DFT results

[HSEsol] Ba1 Ir1 O6 Si1 (space group P312, No. 149), +6.75% shear strain between [0001] and [11-20]: maximum spin magnetic moment on a single atom = 1.565 μB
[r2SCAN] Na2CuF4 (space group P21/c), +2.4% biaxial strain in the (010) plane, other dimensions held: maximum spin magnetic moment on a single atom = 0.756 μB
[r2SCAN] Cr1 Ir2 O9 Sr3 (space group Cmcm, No. 63): maximum spin magnetic moment on a single atom = 2.640 μB
[HSE06] Cr1 O6 Sb1 Sr2 (space group C2/m, No. 12), spins parallel: maximum spin magnetic moment on a single atom = 2.820 μB [experiment: Cr1 O6 Sb1 Sr2 (P-1): ordered moment = 2.368 μB (for Cr, 2 K, neutron powder diffraction)]
[PBE+U] La1 Ni1 O3 Rb1 (space group C2/m, No. 12): maximum spin magnetic moment on a single atom = 1.620 μB
[r2SCAN] Cu1 Mn1 Rb1 Te2 (space group I-4m2, No. 119), +1.2% uniaxial strain along [001]: maximum spin magnetic moment on a single atom = 4.314 μB, strain-induced change in total energy = 0.326 meV/atom, σ_uniaxial (tensile > 0) = 0.369 GPa
[LDA] Cl1 Cr1 S1 (space group P3m1, No. 156), at 4 GPa: maximum spin magnetic moment on a single atom = 2.660 μB, MAE (positive for easy axis) = 0.022 meV/atom, MCA energy density (+ easy axis, − easy plane) = 0.209 MJ/m³, atomic orbital magnetic moment (most magnetic element) = -0.019 μB
[optB88-vdW+U] C8H12Cl4N4O2V2 (space group P-1, No. 2), at 1 GPa: maximum spin magnetic moment on a single atom = 1.016 μB
[PBEsol0] Cl2 Cu1 H4 O2 (space group Pmna, No. 53), at 2.5 GPa: maximum spin magnetic moment on a single atom = 0.725 μB
[HSE06] Cl1 Pr1 S1 (space group P4/nmm, No. 129), +3.6% shear strain between [110] and [001]: maximum spin magnetic moment on a single atom = 1.906 μB
[HISS] Ge1 Se1 U1 (space group I4/mmm, No. 139): maximum spin magnetic moment on a single atom = 2.313 μB [experiment: ordered moment = 0.3 μB (UGeTe type, for U)]
[r2SCAN+SOC] ErOF (space group R-3m): maximum spin magnetic moment on a single atom = 2.859 μB, largest orbital moment magnitude on any atom = 0.939 μB
[LDA+U] H2 Mn1 O2 (space group C2/m, No. 12): maximum spin magnetic moment on a single atom = 4.501 μB [experiment: H2 Mn1 O2 (trigonal, P-3m1): ordered moment = 4.9 μB (for Mn, 4.2 K)]
[HSE12] Fe1 Hf1 O6 Sr2 (space group Fm-3m, No. 225): maximum spin magnetic moment on a single atom = 1.803 μB
[r2SCAN] Cu1 Fe1 S2 (space group I-4, No. 82), +4.5% uniaxial strain along [001], other dimensions held: maximum spin magnetic moment on a single atom = 3.341 μB [experiment: unstrained Cu1 Fe1 S2 (chalcopyrite, tetragonal, I-42d): ordered moment = 3.23 μB (for Fe, 300 K, powder neutron diffraction)]
[HSE06] Ga1 In1 O6 Sc1 Ti1 (space group R3, No. 146): maximum spin magnetic moment on a single atom = 0.765 μB
[r2SCAN] Li2 Mo1 Na2 O4 (space group C2/m, No. 12) (remark: doubtful: differences from other cells or methods may come from unequal k-meshes, smearings or other settings): maximum spin magnetic moment on a single atom = 1.274 μB
[WC] Al1 Cr2 O6 Sb1 (space group R3, No. 146): maximum spin magnetic moment on a single atom = 2.760 μB
[LDA] Ga8 Ru1 U2 (space group P4/mmm, No. 123), +0.8% uniaxial strain along [001] (remark: not the ground state; doubtful): maximum spin magnetic moment on a single atom = 0.916 μB, strain-induced change in total energy = 0.536 meV/atom, σ_uniaxial (tensile > 0) = 1.052 GPa
[BEEF-vdW] Mn6 S4 Se1 Te1 (space group Cm, No. 8), on the lattice of Cd6S4SeTe: maximum spin magnetic moment on a single atom = 4.475 μB
[HSE06+D3(BJ)] Ce2GeCl2 (space group P-3m1), at 4 GPa: maximum spin magnetic moment on a single atom = 0.977 μB
[HSE06] Fe1 Mo1 O6 Pb2 (space group I4/m, No. 87) (remark: doubtful): maximum spin magnetic moment on a single atom = 4.067 μB
[r2SCAN+rVV10] C2 Cd1 Ni1 O6 (space group R-3, No. 148): maximum spin magnetic moment on a single atom = 1.714 μB
[HSE06] F12 Mn1 Sn1 Tl4 (space group R-3m, No. 166): maximum spin magnetic moment on a single atom = 2.881 μB